Ge2Bi2Te5 in P1, P1 order with 44% unlike pairs by DFT (LDA) (remark: doubtful: it includes the strain energy of another functional's geometry) => heat of formation -0.09 eV/atom; vs experiment: Ge2Bi2Te5 (P-3m1): formation enthalpy = -210 kJ/mol (powder, 298 K, EMF of concentration cells)